DFT results

NaHZnSiO$_{4}$ (P2$_{1}$2$_{1}$2$_{1}$) was studied in PET-OMAD-S (machine-learned potential), where its volume per atom equals 12 Å³ per atom. Within PET-MAD-S 1.6 (machine-learned potential), MoGeSi (I4mm) (biaxial ε$_{∥}$ = +2%, (001) plane) is found to have a volume per atom of 15 Å³ per atom. Within mBJ, ZnCd$_{2}$BeSe$_{4}$ (Pm) (+1.5% biaxial strain parallel to (100), zero out-of-plane strain) is found to have a hole eff. mass (directional harmonic avg.) of 0.529 m_e. PbHgO$_{3}$ (R32) (biaxial ε$_{∥}$ = -2%, (0001) plane) was studied in r2SCAN meta-GGA (remark: doubtful), where its density of states within about 0.2 eV of the Fermi energy equals 0.098 states/eV per atom. VGe$_{2}$Sb (R3m) was studied in SCAN, where its density of states within about 0.2 eV of the Fermi energy equals 0.710 states/eV per atom and its mean Fermi speed equals 2.659 10⁵ m/s. Within HSE06 hybrid DFT, a two-dimensional structure of Ti$_{2}$SSe$_{3}$ (remark: doubtful: this k-mesh is coarse for a metal) is found to have a vacuum work function of 5.1 eV. A two-dimensional structure of W$_{3}$S$_{5}$Te was studied in DFT (PBEsol), where its computed bandgap equals 1.8 eV. PbCsBr$_{2}$I (Amm2) (-1.5% [100] uniaxial strain) was studied in PET-OMAD-S+D3(BJ) (machine-learned potential), where its volume per atom equals 41 Å³ per atom. Within PBE+rVV10L, beta-divanadium hydride (C2/m) (+3% biaxial strain parallel to (001), zero out-of-plane strain) is found to have a computed bandgap of 0.0 eV. In the lab, unstrained VH0.5 (alloy) shows a band gap of 0 eV (a metal, no gap). ZnSe (R3m) was studied in DFT (PBEsol), where its volume per atom equals 22 Å³ per atom. Experiment gives ZnSe (F-43m) a volume of 22.76 Å³/atom (diffraction). TiHfMg$_{4}$O$_{8}$ (C2/m) was studied in DFT (PBEsol), where its computed bandgap equals 3.0 eV. GaInAs$_{2}$ (P3m1) (biaxial ε$_{∥}$ = +0.75%, (11$\bar{2}$0) plane) was studied in r2SCAN meta-GGA, where its softest optical mode frequency at q = 0 (negative if unstable) equals 47.84 1/cm. Within PBE+D3(BJ), vacancy-ordered double perovskite cesium hexachloroplumbate(IV) (Fm$\bar{3}$m) (+0.75% [111] uniaxial strain) (remark: doubtful) is found to have a hole eff. mass (directional harmonic avg.) of 2.128 m_e. Within MACE-MPA-0 (machine-learned potential), PbMnBaSb (Imm2) is found to have a volume per atom of 32 Å³ per atom. Within HSE06@PBE, α-LiFeO2-type lithium indium oxide (pressure: 5 GPa) is found to have a computed bandgap of 3.5 eV. In the lab, LiInO2 (I41/amd) shows an optical gap of 4.0 eV (from a Tauc plot, at an unstated temperature, by diffuse reflectance, on a powder). Within r2SCAN meta-GGA, BiLaNa$_{2}$Sb (P4/nmm) (remark: doubtful) is found to have a density of states within about 0.2 eV of the Fermi energy of 0.140 states/eV per atom. Within SCAN, ZrHfSrBaO$_{6}$ (P2/m) (pressure: 2 GPa) is found to have a hole eff. mass (directional harmonic avg.) of 1.248 m_e. NbGaPb$_{2}$O$_{6}$ (Amm2) was studied in DFT (PBEsol) (remark: without LO-TO splitting), where its highest phonon wavenumber at q = 0 (without LO–TO splitting) equals 702 1/cm. Within LDA+U, GdIn3 (Pm-3m) is found to have a density of states within about 0.2 eV of the Fermi energy of 0.469 states/eV per atom and a largest local spin magnetic moment μ$_{spin}$ of 6.933 Bohr magnetons. Tl3SbO3 (R3m) was studied in DFT (PBEsol), where its computed bandgap equals 1.1 eV. D022 tantalum trialuminide was studied in PBE+SOC, where its computed bandgap equals 0.0 eV. In the lab, it shows a band gap of 0 eV (metallic, no gap). YScAl2O6 (P-3m1) (-2.4% biaxial strain in the (10-10) plane) was studied in r2SCAN meta-GGA, where its computed minimum vertical band gap equals 5.089 eV. Within MACE-MPA-0 (machine-learned potential), Ga$_{2}$FeNiSm (I$\bar{4}$m2) (remark: not the ground state; without LO-TO splitting) is found to have a highest phonon wavenumber at q = 0 (without LO–TO splitting) of 220 1/cm. Within HSE06 hybrid DFT, a sheet of WS2 (+2.4% biaxial strain in its plane) is found to have a computed minimum vertical band gap of 2.103 eV. ZnCd$_{4}$MgS$_{6}$ (P3m1) (biaxial ε$_{∥}$ = +2.4%, (10$\bar{1}$0) plane) was studied in GLLB-SC, where its computed minimum vertical band gap equals 2.489 eV. Within DFT-LDA, GaInSe$_{2}$ (P6$_{3}$mc) is found to have a volume per atom of 26 Å³ per atom. B$_{6}$N$_{5}$P (R32) was studied in PBE0@PBE, where its computed minimum vertical band gap equals 3.453 eV. Within r²SCANh, Mn$_{4}$Se$_{3}$Te (Pmm2) (-2.4% [100] uniaxial strain) is found to have a net magnetization of 0.0 μB/atom. SnGaFe$_{6}$ (P$\bar{6}$m2) was studied in DFT (PBE), where its net magnetization equals 1.7 μB/atom. BiLiCl$_{6}$ (R$\bar{3}$) (+2% axial strain along [0001] at fixed cross-section) was studied in DFT (PBEsol), where its computed bandgap equals 0.8 eV. Within DFT (PBE), CrN (chromium nitride) (I4/mmm) (pressure: 5 GPa) is found to have a largest local spin magnetic moment μ$_{spin}$ of 2.015 Bohr magnetons. In the lab, CrN (NaCl type) at ambient pressure shows an ordered moment of 2.4 μB (for Cr, low temperature, neutron diffraction). Within AM05, BaSnO$_{3}$ (barium stannate) (Pm$\bar{3}$m) (pressure: 8 GPa) is found to have a volume per atom of 14 Å³ per atom. When BaSnO3 (Pm-3m) at ambient pressure is measured, the volume is 13.87 Å³/atom (diffraction).